Calculated properties

Sc<sub>2</sub>BC<sub>2</sub> (No. 139) by r2SCAN -> D<sub>calc</sub> 3.50 g/cm³, energy relative to the most stable decomposition products -25 meV per atom, E<sub>coh</sub> per atom 6.60 eV/atom, electronic density of states at the Fermi level N(E<sub>F</sub>) 0.35 per eV per atom
BaZnSiO<sub>4</sub> (No. 9) by PBE -> total magnetic moment per atom 0.00 μ_B/atom
vacancy-ordered double perovskite Rb<sub>2</sub>PtBr<sub>6</sub> by HSEsol -> total magnetic moment per atom 0.00 μ_B/atom
H<sub>2</sub>SCl<sub>2</sub>O<sub>4</sub> (No. 8) by r²SCAN+D4 -> formation energy -0.85 eV/atom
Ti<sub>2</sub>NiCu (No. 59) by PBE -> D<sub>calc</sub> 6.47 g/cm³, energy relative to the most stable decomposition products 51 meV per atom, E<sub>coh</sub> per atom 4.94 eV/atom, electronic density of states at the Fermi level N(E<sub>F</sub>) 1.09 per eV per atom
LaCo<sub>2</sub>Al<sub>2</sub> (No. 139) by r2SCAN -> formation energy -0.26 eV/atom
FeRuIr (No. 38), transition: Néel by PBE force theorem -> Curie–Weiss temperature from the magnetic force theorem -184 K, energy width of the spin-wave dispersion within the force-theorem approach 207 meV, magnon velocity from the magnetic force theorem 48.8 km s⁻¹
Ta<sub>3</sub>CoTe (No. 59) by r²SCAN+rVV10 -> D<sub>calc</sub> 12.47 g/cm³, E<sub>coh</sub> per atom 6.34 eV/atom, electronic density of states at the Fermi level N(E<sub>F</sub>) 0.563 per eV per atom
Cs2InNbSe4 (C2) by r²SCAN+rVV10 -> total magnetic moment per atom 0.00 μ_B/atom
CsH<sub>4</sub> (No. 176) by r2SCAN -> total magnetic moment per atom 0.00 μ_B/atom
CaMn<sub>3</sub>Ge<sub>4</sub>O<sub>12</sub> (No. 204) by r2SCAN -> cell volume per atom 9.9 Å³/atom
Ca2BN2Cl (R-3m) by r²SCANh -> computed band gap 4.20 eV [measured: Ca2BN2Cl (Pnma): band gap = 3.99 eV (powder, diffuse reflectance)]
LaYMgHfO6 (P21) by r2SCAN -> D<sub>calc</sub> 6.92 g/cm³, energy relative to the most stable decomposition products 44 meV per atom, E<sub>coh</sub> per atom 6.95 eV/atom
BaMnBeAs2 (P4/nmm), transition: Néel by r²SCAN+rVV10 fit to orders, Monte Carlo -> Néel point from a spin-model fit to magnetic orders 495 K
KCuVO<sub>4</sub> (No. 82) by r2SCAN -> D<sub>calc</sub> 3.30 g/cm³, energy relative to the most stable decomposition products 46 meV per atom, E<sub>coh</sub> per atom 4.95 eV/atom
Ac2CuO4 (I4/mmm), double counting: following, kelvin: 600 by PBEsol+DMFT at 600 K -> smaller of the magnetic-ion shares of the valence and conduction band edge states in DMFT, taken as 0 when no gap exists or a wide band sets it 0.0 %
NiCr(CN<sub>2</sub>)<sub>2</sub> (No. 58) by r²SCAN+rVV10 -> D<sub>calc</sub> 4.00 g/cm³, energy relative to the most stable decomposition products 110 meV per atom, E<sub>coh</sub> per atom 5.55 eV/atom, electronic density of states at the Fermi level N(E<sub>F</sub>) 0.17 per eV per atom
Na<sub>3</sub>Al<sub>2</sub>Bi<sub>3</sub> (No. 63) by r²SCAN+rVV10 -> cell volume per atom 29.2 Å³/atom
alpha-Zr<sub>2</sub>N<sub>2</sub>S by r2SCAN -> computed band gap 0.89 eV [measured: Zr2N2S (P63/mmc): optical gap = 2.9 eV (film, nanostructure, 99 nm, ellipsometry)]
Ho<sub>4</sub>OsZn<sub>3</sub> (No. 123) by r2SCAN -> D<sub>calc</sub> 10.22 g/cm³, energy relative to the most stable decomposition products 0 meV per atom, electronic density of states at the Fermi level N(E<sub>F</sub>) 0.48 per eV per atom
Ca<sub>2</sub>BeSb<sub>2</sub> (No. 72) by r²SCAN+rVV10 -> total magnetic moment per atom 0.00 μ_B/atom
FeHfTa2O8 (P2) by PBE -> D<sub>calc</sub> 8.37 g/cm³, energy relative to the most stable decomposition products 39 meV per atom, E<sub>coh</sub> per atom 7.05 eV/atom
K<sub>5</sub>Ni<sub>2</sub>Sn<sub>5</sub>As<sub>6</sub> (No. 156) by r2SCAN -> D<sub>calc</sub> 4.58 g/cm³, energy relative to the most stable decomposition products 57 meV per atom, E<sub>coh</sub> per atom 3.03 eV/atom, electronic density of states at the Fermi level N(E<sub>F</sub>) 0.28 per eV per atom
Cr2AlB2 (Cmmm) by r2SCAN -> cell volume per atom 9.4 Å³/atom